First-principles data

- fluorite CdF2 (Fm-3m): PET-MAD-S 1.6 (machine-learned potential) average volume per atom 13.0 A^3/atom; vs measured: volume = 13.03 Å³/atom (diffraction)
- HfZrNbN3 (P3m1): DFT (r2SCAN) average volume per atom 11.5 A^3/atom
- simple cubic Sb, initial space group R-3m: rev-vdW-DF2 average volume per atom 29.8 A^3/atom; vs measured: volume = 31.55 Å³/atom (diffraction)
- In7P3Sb4 (#160): PET-MAD-S 1.6+D3(BJ) (machine-learned potential) average volume per atom 30.3 A^3/atom
- CoPdCaP2 (#119): PET-OMat-S (machine-learned potential) average volume per atom 15.6 A^3/atom
- In3AlO6 (#146), biaxial ε∥ = -1%, (10-10) plane: PET-OMAD-S (machine-learned potential) average volume per atom 11.4 A^3/atom
- RuSi2 (#225): CHGNet 0.3.0 (machine-learned potential) average volume per atom 15.8 A^3/atom
- HgY (#221): optB88-vdW average volume per atom 25.7 A^3/atom; vs measured: volume = 24.96 Å³/atom (diffraction)
- Ni5Co4Fe3 (#25): DFT (PBEsol) average volume per atom 10.6 A^3/atom
- Al3In2Y3N8 (#8), biaxial ε∥ = -1.6%, (001) plane: DFT (PBEsol) average volume per atom 11.5 A^3/atom
- InPGe (#194): r2SCAN+D3(BJ) average volume per atom 21.9 A^3/atom
- CoAg2GeO4 (#7): PBE+U average volume per atom 14.3 A^3/atom
- ZnS (#156): DFT (PBEsol) average volume per atom 19.1 A^3/atom; vs measured: ZnS (P63mc): volume = 19.81 Å³/atom (diffraction)
- AgAu (#166): DFT (LDA) average volume per atom 16.4 A^3/atom
- V2Ti3N5 (#166), at 10 GPa: DFT (r2SCAN) average volume per atom 8.9 A^3/atom
- SiC (Cm): Tersoff (force field) (remark: doubtful: it relaxed to a cell whose proportions differ from the given one's by over 8%) average volume per atom 10.5 A^3/atom; vs measured: SiC (R3m): volume = 10.36 Å³/atom (diffraction)
- Co2NiSiGe (#187), biaxial ε∥ = -1.5%, (0001) plane: DFT (PBE) average volume per atom 12.1 A^3/atom
- CdPbTe2 (#8): rev-vdW-DF2 average volume per atom 32.2 A^3/atom
- cubic perovskite WLiO3 (#221): MACE-MPA-0 (machine-learned potential) average volume per atom 12.3 A^3/atom
- GeSi3O8 (#10): PET-OMAD-S (machine-learned potential) average volume per atom 8.2 A^3/atom
- InBAsP (Pmn21), -1.6% biaxial strain in the (001) plane: DFT (PBEsol) average volume per atom 18.3 A^3/atom
- Sr2BiNbO6 (P4/mmm): DFT (PBEsol) average volume per atom 15.0 A^3/atom
- In2O (#224): DFT (LDA) average volume per atom 20.5 A^3/atom
- GeSi5C6 (#156): DFT (PBEsol) average volume per atom 10.6 A^3/atom